Calculated properties

1. PtNiGe2 (Pmn21), (100) surface, 3.6 Å film: WC work function φ 4.95 eV
2. ThCr2Si2-type Co₂SrP₂, (101) surface plane, 10.6 Å film: WC work function φ 4.17 eV
3. Ti₂ZrN₂O (No. 107), (110) surface plane, 8.7 Å film: PBEsol work function φ 2.41 eV
4. ZrTaC2 (P4/mmm), (110) surface, 9.2 Å film: PBEsol work function φ 3.62 eV
5. MnP-type PdSi (No. 62), (001) surface plane, 15.4 Å film: PBE work function φ 4.64 eV
6. Sr (Im-3m), (001) surface, 11.7 Å film: PBEsol work function φ 2.54 eV [lab value: Sr (Fm-3m): work function 2.59 eV (experimental value quoted from Michaelson's 1977 compilation)]
7. InCd₃ (No. 166), (10-10) surface plane, 4.8 Å film: PBE work function φ 3.86 eV
8. Al₂Ga (No. 139), (001) surface plane, 11.7 Å film: SCAN work function φ 4.37 eV
9. TiPS3 (R-3), sheet, 2 layers: r2SCAN (remark: doubtful) work function φ 4.13 eV
10. PbYPS (No. 123), (110) surface plane, 11.5 Å film: PBEsol work function φ 3.40 eV
11. B20 CoSi (P213), (001) surface, 4.4 Å film: PBE work function φ 4.64 eV [lab value: CoSi (P213): work function 4.87 eV (polycrystal)]
12. Zr₂HfN₃ (No. 71), (001) surface plane, 14.4 Å film: PBEsol work function φ 2.91 eV
13. ZnO, (10-10)-oriented slab, about 11 Å thick, with Ni for the outermost Zn: PBEsol work function φ 5.49 eV
14. fluorite-type NiSi₂, (111) surface plane, 9.3 Å film: r2SCAN work function φ 4.60 eV [lab value: NiSi2 (Fm-3m): work function 5.03 eV]
15. NiCo (No. 166), (10-10) surface plane, 4.9 Å film: PBEsol work function φ 4.76 eV
16. MgAl2Si2, (11-20) film, about 8 Å thick (on the ordered crystal's own axes), with Tl for the outermost Al: PBE (remark: doubtful) work function φ 3.89 eV
17. NbTiGe₄ (No. 22), (110) surface plane, 4.3 Å film: r2SCAN work function φ 4.45 eV
18. WTe₂, Sb dopant on a Te site (Sb_Te) in a sheet, under +1% of biaxial strain in its plane, 12.5% Sb: LDA (remark: doubtful) work function φ 4.94 eV
19. In, (111)-oriented slab, about 10 Å thick, with Mg for the outermost In: LDA work function φ 4.26 eV
20. ε-FeSi (No. 198), (001) surface plane, 8.8 Å film: r2SCAN (remark: doubtful) work function φ 4.61 eV
21. ZrHf₄S₁₀, As dopant on a S site (As_S) (site 3 of 3) in a sheet, 10% As: PBEsol work function φ 6.22 eV
22. CaSi₂, (11-20)-oriented slab, about 8 Å thick, with Sr for the outermost Ca: r2SCAN work function φ 3.36 eV
23. Co2Si-type Ni₂Ge, (010) surface plane, 7.7 Å film: PBE work function φ 4.77 eV
24. 1T-NbS₂, two-dimensional crystal, 1 layer: r2SCAN work function φ 5.39 eV
25. LiCoAs (P4/nmm), (001) surface, 6.1 Å film: PBEsol work function φ 3.01 eV
26. CoPtGeSi (P21), (100) surface, 4.8 Å film: MS2 work function φ 4.81 eV
27. Cu2Zn (Cmcm), (001) surface, 9.2 Å film: PBEsol work function φ 4.55 eV
28. FeB-type TiSi (No. 62), (001) surface plane, 9.9 Å film: PBEsol work function φ 4.14 eV
29. AlMn (No. 123), (110) surface plane, 15.5 Å film: PBEsol work function φ 4.62 eV
30. Sn₈AuPd (No. 21), (010) surface plane, 11.5 Å film: PBEsol work function φ 4.09 eV
31. MnFeNi (P3m1), (11-20) surface, 6.1 Å film: r2SCAN (remark: doubtful) work function φ 4.47 eV
32. NbTaP₂ (No. 25), (010) surface plane, 14.9 Å film: PBEsol work function φ 4.77 eV